DFT results

compound & symmetry & case & theory & remark & result & lab value \\
\hline
RbKNaP & P6$_3$mc, #186 & - & rSCAN & - & volume 32 Å³ per atom & - \\
rutile MoO$_2$ & - & - & PET-OMat-S (machine-learned potential) & without LO-TO splitting & highest Γ-point phonon frequency 656 cm⁻¹ & MoO2 (monoclinic, P21/c): highest zone-centre phonon 740 cm⁻¹ (film, Raman spectroscopy) \\
ZrSi$_3$C$_4$ & P$\bar{4}$m2, #115 & - & AK13 & - & calculated minimum direct band gap 1.379 eV & - \\
ordered NbAs$_{0.25}$P$_{0.75}$ & C2, #5 & - & r2SCAN & - & a-axis lattice constant 4.766 Å; lattice parameter b 11.53 Å; c-axis lattice parameter 4.766 Å; density 6.842 g/cc; mean nearest-neighbour (NN) spacing 2.547 Å; interaxial angle β in the conventional cell 90.35 deg & - \\
Ga4N3As & P3m1 & +1.5% uniaxial strain along [1-100] & r2SCAN+SOC & - & DOS within ~0.2 eV of E$_F$ 0.076 states/eV per atom; energy relative to the unstrained structure 1.599 meV per atom; σ (uniaxial, tension positive) 2.730 GPa & - \\
NiSi$_2$P$_3$ & Imm2, #44 & uniaxially strained by +3% along [100], zero transverse strain & MACE-MPA-0 (machine-learned potential) & - & energy relative to the unstrained structure 6.000 meV per atom; σ (uniaxial, tension positive) 3.670 GPa & - \\
Ba$_2$SF$_2$ & P$\bar{3}$m1, #164 & same cell size and shape as Sr$_2$SF$_2$ & PBEsol & - & static dielectric constant ε$_0$ 8 & - \\
w-AlN & - & - & r2SCAN+D3(BJ) & - & lowest q = 0 optical phonon frequency ν$_{opt}$ (minus sign if imaginary) 249.5 cm⁻¹; mean electronic dielectric constant ε$_∞$ 4.186; n$_∞$ (orientational average) 2.046; birefringence n$_∥$ − n$_⊥$ relative to the optic axis 0.047 & electronic permittivity 4.6, refractive index 2.043 (extrapolated to infinite wavelength) \\
ordered Sn$_{0.875}$Ge$_{0.125}$ & Cm, #8 & - & PET-OMat-S (machine-learned potential) & without LO-TO splitting & highest Γ-point phonon frequency 197 cm⁻¹ & - \\
SrAu$_2$ & Fd$\bar{3}$m, #227 & - & HSE12s & - & calculated E$_{gap}$ 0.0 eV & - \\
ordered AlP$_{0.5}$As$_{0.5}$ & P3m1, #156 & (0001) in-plane biaxial strain of -2.4% & r2SCAN & - & lowest q = 0 optical phonon frequency ν$_{opt}$ (minus sign if imaginary) 91.73 cm⁻¹; lattice thermal conductivity at 300 K, averaged over x, y and z 63.53 W m⁻¹ K⁻¹; κ$_L$ perpendicular to c at 300 K 69.09 W m⁻¹ K⁻¹; phonon thermal conductivity along the c-axis at 300 K 52.42 W m⁻¹ K⁻¹; lattice thermal conductivity (κ$_{xx}$ + κ$_{yy}$ + κ$_{zz}$)/3 at 300 K with one isotope per element 63.53 W m⁻¹ K⁻¹ & - \\
ordered Si$_{0.5}$Ge$_{0.5}$ & P$\bar{3}$m1, #164 & (0001) in-plane biaxial strain of +0.75% & r2SCAN & - & volume 22 Å³ per atom & - \\
Hf$_3$SnSe$_8$ & P2, #3 & - & r2SCAN & - & DOS within ~0.4 eV of E$_F$ 0.138 states/eV per atom & - \\
Ga$_2$AlIn$_2$N$_5$ & R3m, #160 & - & HSE06 & - & calculated E$_{gap}$ 1.5 eV & - \\
Ni2In2Sb & P-3m1 & - & r2SCAN+rVV10 & - & volume 18 Å³ per atom & - \\
Mn$_4$TlAl & Cmmm, #65 & - & PET-OMat-S (machine-learned potential) & - & K$_0$ 165 GPa & - \\